SevenNet-l3i5 (machine-learned potential) run on tetragonal Eu2HgSeTe2 [I4/mmm] finished: elastic stiffness coefficient c44 = 9.36 GPa, isotropic Poisson ratio (VRH) = 0.307, v_L (polycrystal) = 2.747 km/s, polycrystalline shear wave velocity = 1.449 km/s, elastic Debye temperature θ_D = 150.4 K
HLE17 run on Al3AuO6 [P-1], at 4 GPa finished: calculated E_gap = 1.8 eV
PBEsol run on CaPd4O8 [R-3m], +1.5% biaxial strain in the (0001) plane (remark: doubtful: the average over energy may be far from the value at the Fermi level itself, and can even change the other way) finished: mean density of states in a window of roughly ±0.4 eV centred on E_F = 0.743 states/eV per atom
r2SCAN run on monoclinic Mn4P3 [C2/m], under 12 GPa pressure finished: lattice parameter a = 12.61 Å, lattice parameter b = 3.100 Å, length of lattice vector c = 8.443 Å, ρ = 6.386 g/cm^3, mean distance to the closest neighbouring atom = 2.233 Å, minimum distance from Mn to its nearest neighbors = 2.167 Å
r2SCAN+D3(BJ) run on Sb2STe2 [Cm] finished: hole eff. mass (directional harmonic avg.) = 0.365 m₀
HSE06 run on tetragonal GaAl4N2As3 [I-4m2] finished: calculated E_gap = 1.8 eV
MACE-MPA-0 (machine-learned potential) run on α-CaF2 finished: atomic volume = 14 Å³ per atom; vs expt.: volume 13.50 Å³/atom (100 K, diffraction)
HSE06 run on rhombohedral YCuO3 [R-3c], biaxial ε_∥ = -0.8%, (0001) plane finished: calculated E_gap = 0.0 eV
GW (G0W0 from PBE) run on orthorhombic ordered Hf0.5Zr0.5OSe [Pmm2], under 10 GPa pressure finished: calculated smallest direct gap = 1.651 eV
rVV10 run on triclinic C4H5N3O5 [P-1] (remark: doubtful) finished: electron effective mass m* = 5.38 m₀
r2SCAN run on monoclinic Pd8Sn3Pb [Pm], -1% [100] uniaxial strain finished: lattice parameter a = 5.697 Å, lattice parameter b = 4.373 Å, length of lattice vector c = 8.263 Å, ρ = 11.41 g/cm^3, mean distance to the closest neighbouring atom = 2.708 Å, minimum distance from Pd to its nearest neighbors = 2.663 Å
SOGGA run on Sn3SeTe2 [C2/c], -2.4% biaxial strain in the (001) plane finished: calculated E_gap = 0.0 eV
HSE06 run on AgAlS2 [Pna21], -1.5% uniaxial strain along [001] finished: lattice parameter a = 6.656 Å, lattice parameter b = 8.076 Å, length of lattice vector c = 6.362 Å, ρ = 3.865 g/cm^3, mean distance to the closest neighbouring atom = 2.327 Å, minimum distance from Ag to its nearest neighbors = 2.555 Å; vs expt.: unstrained AgAlS2 (chalcopyrite, I-42d): density 3.94 g/cm³
r2SCAN run on tetragonal ordered Sn0.5Ge0.5Se2 [P-42c] finished: elastic stiffness coefficient c33 = 35.58 GPa, elastic stiffness coefficient c44 = 20.70 GPa, isotropic Poisson ratio (VRH) = 0.303, v_L (polycrystal) = 2.822 km/s, polycrystalline shear wave velocity = 1.499 km/s, elastic Debye temperature θ_D = 161.4 K
HSE06 run on trigonal Cu7Si2 [P-3m1], under 12 GPa pressure finished: mean density of states in a window of roughly ±0.2 eV centred on E_F = 0.173 states/eV per atom
r2SCAN run on V2WO8 [P1] finished: strong optical absorption onset E_onset at 10 μm⁻¹ = 3.219 eV, reflectance (589 nm) = 20.98 %, n at 589 nm = 2.691, optical constant k at λ = 589 nm = 0.003, n at 193 nm = 1.753, optical constant k at λ = 193 nm = 1.450
r2SCAN run on orthorhombic Y3Co3Ge [Cmcm] (remark: doubtful: two programs disagree under PBEsol) finished: lattice parameter b = 10.09 Å
HSE06 run on cubic SrHfSn2O6 [F-43m] finished: calculated E_gap = 3.9 eV
r2SCAN+rVV10 run on triclinic C10H10Cl2HgN6O2 [P-1], under 3 GPa pressure finished: electron effective mass m* = 4.85 m₀
rVV10 run on monoclinic C4H12Al2B12Cl12 [P21/c], under 2 GPa pressure finished: atomic volume = 13 Å³ per atom; vs expt.: C4H12Al2B12Cl12 (P21/c) at ambient pressure: volume 15.47 Å³/atom (100 K, diffraction)
HSE06 run on orthorhombic AgInTe2 [Pna21] finished: calculated E_gap = 1.0 eV; vs expt.: AgInTe2 (I-42d): band gap 0.96 eV
HSE06+D3(BJ) run on monoclinic C4HClN2S2 [P21/c], under 1 GPa pressure (remark: without LO-TO splitting) finished: highest Γ-point phonon frequency = 3202 cm-1
HSE06 run on hexagonal W3VS8 [P-6m2] (remark: doubtful: it includes the strain energy of another functional's geometry) finished: E_f = -0.9 eV atom⁻¹
r2SCAN+rVV10 run on hexagonal ScCuPb [P-62m], biaxial ε_∥ = +1.6%, (10-10) plane finished: mean density of states in a window of roughly ±0.2 eV centred on E_F = 0.191 states/eV per atom
rVV10 run on C18H12N4 [P-1], at 0.5 GPa (remark: doubtful) finished: hole eff. mass (directional harmonic avg.) = 0.663 m₀
HSE06 run on As2InSe4Cl [C2/m] finished: calculated smallest direct gap = 1.734 eV
PBEsol run on trigonal In5BP3Sb3 [P3m1] finished: atomic volume = 27 Å³ per atom
r2SCAN run on orthorhombic Mg2AgAuO4 [Cmmm] finished: E_f = -1.5 eV atom⁻¹
PBEsol run on monoclinic ordered PbS0.1Se0.1Te0.8 [C2/m] finished: atomic volume = 32 Å³ per atom
r2SCAN run on monoclinic Ca2Fe2Pb2C [C2/m], biaxial ε_∥ = -4.5%, (001) plane finished: atomic volume = 19 Å³ per atom
r2SCAN run on orthorhombic CuHg2GaS4 [Fmm2] finished: calculated E_gap = 0.3 eV
LDA run on FeAl5 [P-62m], spins alternating (10-10) planes (remark: doubtful: it includes the strain energy of another functional's geometry) finished: total energy with respect to the ferromagnetically initialised solution = -0.57 meV per Fe atom